DFT results

Calculations on LaCdGa2Al4 in P4/mmm with TM yield a formation energy of -0.18 eV atom⁻¹.
With r2SCAN+SOC, we obtain for U₃Si in I4/mmm a DOS within ~0.2 eV of E_F of 1.984 states/eV per atom and an energy relative to the Pm3̄m phase of -30.61 meV atom⁻¹.
Experiment gives unstrained PbO (P4/nmm) a smallest direct gap of 2.84 eV (300 K, optical absorption). With LDA, we obtain for orthorhombic PbO (+2% strain along the [010] axis, no transverse cell relaxation) a calculated direct gap E_g,dir of 2.255 eV.
With PBEsol, we obtain for ScGaO3 in R-3 a calculated energy gap of 4.16 eV.
Calculations on YRh₂P₂ in P4/nmm with rMS-RPBEl yield a formation energy of -1.11 eV atom⁻¹.
Calculations on C8H18N2O4 in C2/m with vdW-DF-C09 yield a calculated energy gap of 4.96 eV.
Calculations on 2H-TaSe₂ in P6₃/mmc with rVV10 yield a DOS within ~0.2 eV of E_F of 0.866 states/eV per atom.
With HSE03, we obtain for FeMg6Ge2 in P-62m (-4.5% biaxial strain in the (11-20) plane) a calculated energy gap of 0.00 eV.
With HISS, we obtain for Ba2MnTeO6 in P4/mmm (P4/mmm order with 33% unlike pairs) a calculated energy gap of 0.00 eV.
Calculations on Ba4SnGeBi4 in Cm with r2SCAN+D3(BJ) (remark: doubtful: it includes the strain energy of another functional's geometry) yield a formation energy of -0.82 eV atom⁻¹.
Calculations on H3Te2 in P1 with RPA@r2SCAN (remark: doubtful: it includes the strain energy of another functional's geometry) yield a formation energy of 0.22 eV atom⁻¹.
Calculations on Sc3RuRh2Ga3 in P-62m with SevenNet-l3i5 (machine-learned potential) yield a polycrystalline shear modulus in the Voigt-Reuss-Hill approximation of 21.76 GPa, a VRH-averaged elastic modulus E of 61.93 GPa, a second-order elastic constant C11 of 183.6 GPa, a second-order elastic constant C12 of 146.5 GPa, a second-order elastic constant C13 of 106.0 GPa and a second-order elastic constant C33 of 151.1 GPa.
With rev-vdW-DF2, we obtain for Li₂TeS₄ in I4̄2m a formation energy of -0.48 eV atom⁻¹.
With r2SCAN, we obtain for Ta₂Nb₄As₃Bi₃ in Cm ((100) plane strained biaxially by -1.5%) a V/N of 20.0 Å^3/atom.
Calculations on Sn3Pb3STe5 in Cm with PET-OMAD-S (machine-learned potential) yield a formation energy of -0.35 eV atom⁻¹.
When V3Ni (Pm-3n) is measured, the band gap is 0 eV (A15, a metal, no gap). With r2SCAN, we obtain for V3Ni in Pm-3n a calculated energy gap of 0.00 eV.